Calculated properties

1. (211)-oriented cubic Sc-Tl compound Sc3Tl surface (#221): r2SCAN surface energy per unit area 1.4 J m-2
2. Rh3Se8 (R-3): r2SCAN V/N 20 A^3/atom; vs experimental value: volume 19.29 Å³/atom (diffraction)